formula  symmetry  system  expt.  method  remark  cell volume per atom [Å³/atom]
NbW4Mo5  P4/mmm, no. 123  -  -  GGA-PBEsol  -  15.6
Ni4InSn2Sb  I4/mmm, no. 139  -  -  r2SCAN+rVV10  -  17.5
In2AlGaSe6  R3m, no. 160  -1.5% uniaxial deformation along [11-20]  -  rev-vdW-DF2  -  25.7
C10H6Cl2N2O4  P-1, no. 2  biaxial ε∥ = -1%, (001) plane  unstrained C10H6Cl2N2O4 (P-1): volume = 12.31 Å³/atom (275 K, diffraction)  r2SCAN+D3(BJ)  -  11.3
MnFeCoNi  I-4m2, no. 119  -  -  MACE-MPA-0 (machine-learned potential)  -  11.5
GaB3N4  Imm2, no. 44  -  -  r2SCAN+D4  -  10.4
Ba4Sr3MgGe4  Pm, no. 6  biaxial ε∥ = +1.5%, (001) plane  -  MACE-MPA-0+D3(BJ) (machine-learned potential)  -  33.6
TaRu3  Pmm2, no. 25  -  -  MACE-MPA-0 (machine-learned potential)  -  14.9
HfTi5Sn2O  Cm, no. 8  -  -  GGA-PBEsol  -  16.2
chalcopyrite AgGaS2  I-42d  +0.8% biaxial strain in the (110) plane  unstrained AgGaS2 (I-42d): volume = 21.30 Å³/atom (diffraction)  r2SCAN meta-GGA  -  21.7
Th2NAsO  Cm, no. 8  -  -  r2SCAN meta-GGA  -  20.0
Sn3Pb2Si3  P3m1  -  -  GGA-PBEsol  -  30.0
TiTa4Fe5  P4/mmm, no. 123  biaxial ε∥ = -2.4%, (001) plane  -  PET-OMat-S (machine-learned potential)  -  13.8
Co2Al3  P-3m1, no. 164  -  -  PET-OMat-S (machine-learned potential)  -  13.7
CrF6  R-3, no. 148  biaxial ε∥ = -0.75%, (11-20) plane  -  DFT-LDA  -  10.7
ZrCoGa5  P4/mmm, no. 123  -  -  r2SCAN meta-GGA  -  15.9
Co9AgCu2  P-1, no. 2  biaxial ε∥ = -1%, (001) plane  -  EAM (force field)  -  11.8
C13H16Ru  P212121, no. 19  -  volume = 8.90 Å³/atom (150 K, diffraction)  r2SCAN+D3(BJ)  doubtful: the cell isn't fully relaxed  8.4
Pt7Al  Fm-3m  +2% uniaxial strain along [111]  -  GFN1-xTB (tight binding)  -  16.3
GdCuSi  P4/nmm, no. 129  -  -  PET-OMat-S (machine-learned potential)  -  18.8
LaAgW2O8  I-4  -  -  r2SCAN meta-GGA  -  14.0
Pb2SnSiSb4  I-4, no. 82  external pressure of 1.5 GPa  -  r2SCAN meta-GGA  -  27.6
KCN  R3m, no. 160  -  -  HSE06 hybrid DFT  -  20.1
ZrSeTe  P3m1  -  -  r2SCAN+D3(BJ)  -  28.2